Q: What does r2SCAN meta-GGA give for Zr7Co4As8 [F-43m]?
A: The atomic volume is 19.4 Å³/atom.

Task: estimate the r2SCAN meta-GGA result for cubic Nb$_{13}$N$_{16}$ [Pm$\bar{3}$n].
Answer: atomic volume 11.2 Å³/atom

When MoO3 (Pnma) is measured, the volume is 12.69 Å³/atom (diffraction).
Q: What does r2SCAN meta-GGA give for monoclinic molybdic oxide (MoO$_{3}$) [Pc]?
A: The atomic volume is 14.6 Å³/atom.

Task: estimate the r2SCAN meta-GGA result for triclinic W$_{2}$Co$_{2}$K$_{4}$N$_{7}$ [P$\bar{1}$].
Answer: atomic volume 17.7 Å³/atom

Q: What does r2SCAN meta-GGA give for orthorhombic Al$_{3}$HfY$_{5}$Si$_{6}$ [Imm2]?
A: The atomic volume is 19.7 Å³/atom.

Task: estimate the r²SCAN+rVV10 result for cubic InBiTe$_{2}$ [Fd$\bar{3}$m].
Answer: atomic volume 32.8 Å³/atom

Task: estimate the r2SCAN meta-GGA result for orthorhombic Cu$_{2}$SrTe$_{2}$ [Pnma].
Answer: atomic volume 24.6 Å³/atom

Task: estimate the HSE06+D3 result for monoclinic Hg$_{2}$SO$_{3}$F$_{4}$ [P2$_{1}$/c].
Answer: atomic volume 13.9 Å³/atom

Task: estimate the r²SCAN+rVV10 result for trigonal Hf$_{3}$Sc$_{2}$S$_{9}$ [P$\bar{3}$m1].
Answer: atomic volume 22.6 Å³/atom

Q: What does r2SCAN meta-GGA give for orthorhombic Rh$_{5}$Sc [Cmmm]?
A: The atomic volume is 14.5 Å³/atom.

Measurements on CaBaSiO4 (P63mc) find a volume of 13.17 Å³/atom (diffraction).
Task: estimate the r2SCAN meta-GGA result for orthorhombic CaBaSiO$_{4}$ [P2$_{1}$2$_{1}$2$_{1}$].
Answer: atomic volume 13.9 Å³/atom

Q: What does r²SCAN+rVV10 give for monoclinic ordered MgIn$_{0.5}$Ga$_{0.5}$I$_{3}$ [P2$_{1}$/m]?
A: The atomic volume is 34.8 Å³/atom.

Q: What does r2SCAN meta-GGA give for rhombohedral Ti$_{4}$RbN$_{5}$ [R$\bar{3}$m]?
A: The atomic volume is 11.1 Å³/atom.

As measured, Be3N2 (Ia-3) has a volume of 6.75 Å³/atom (diffraction).
Task: estimate the HSE06 hybrid DFT result for hexagonal triberyllium dinitride (Be$_{3}$N$_{2}$) [P6$_{3}$/mmc].
Answer: atomic volume 6.7 Å³/atom

Q: What does r2SCAN meta-GGA give for hexagonal PbTaZr$_{2}$LuC$_{3}$ [P6$_{3}$mc]?
A: The atomic volume is 15.5 Å³/atom.

Q: What does r2SCAN meta-GGA give for cubic Pb$_{15}$TlTe$_{16}$ [Im$\bar{3}$m]?
A: The atomic volume is 34.8 Å³/atom.

Task: estimate the r²SCAN+U result for Li11Ti6O18 [P21/m].
Answer: atomic volume 9.1 Å³/atom

Q: What does r²SCAN+rVV10 give for trigonal TcK$_{2}$O$_{3}$F$_{3}$ [P3m1]?
A: The atomic volume is 14.2 Å³/atom.

Q: What does r2SCAN meta-GGA give for orthorhombic NiSc$_{3}$ [Cmcm]?
A: The atomic volume is 20.7 Å³/atom.

Q: What does r²SCAN+rVV10 give for SrNi2Ge2 [I4/mmm] (no spin)?
A: The atomic volume is 17.6 Å³/atom.

Task: estimate the HSE06 hybrid DFT result for NaCuZnTe2 [P3m1].
Answer: atomic volume 26.1 Å³/atom

Q: What does r2SCAN meta-GGA give for full-Heusler GaTiRu$_{2}$?
A: The atomic volume is 13.9 Å³/atom.

Q: What does r²SCAN+rVV10 give for monoclinic Bi$_{4}$Ba$_{11}$Te$_{5}$ [Cc]?
A: The atomic volume is 42.9 Å³/atom.

Q: What does r²SCAN+U give for CaFe2O4 [Pnma]?
A: The atomic volume is 10.7 Å³/atom.

Task: estimate the r2SCAN meta-GGA result for trigonal Zr$_{4}$Li$_{3}$O$_{2}$ [P$\bar{3}$m1].
Answer: atomic volume 17.7 Å³/atom

Task: estimate the r2SCAN meta-GGA result for tetragonal Pd$_{7}$Mn$_{2}$I [I4/mmm].
Answer: atomic volume 17.2 Å³/atom

Q: What does r²SCAN+rVV10 give for rhombohedral NaSbSe$_{2}$ [R$\bar{3}$m]?
A: The atomic volume is 25.3 Å³/atom.

Task: estimate the r2SCAN meta-GGA result for wurtzite AlP [P63mc].
Answer: atomic volume 20.5 Å³/atom

Task: estimate the r²SCAN+rVV10 result for CsScO2 [R-3m].
Answer: atomic volume 15.9 Å³/atom

Task: estimate the r2SCAN meta-GGA result for YRh3O6 [P212121].
Answer: atomic volume 11.2 Å³/atom

Task: estimate the r2SCAN meta-GGA result for monoclinic Os$_{5}$TaTi$_{3}$Ge [P2$_{1}$/m].
Answer: atomic volume 14.7 Å³/atom

Q: What does r2SCAN meta-GGA give for orthorhombic ScMn$_{4}$N$_{5}$ [Immm]?
A: The atomic volume is 9.7 Å³/atom.